Computed values

When monoclinic BiBaO₃ [#12] is calculated with revTPSS, the V/N is 16.7 A^3/atom. In experiments on BiBaO3 (C2/m), the volume is 16.35 Å³/atom (diffraction).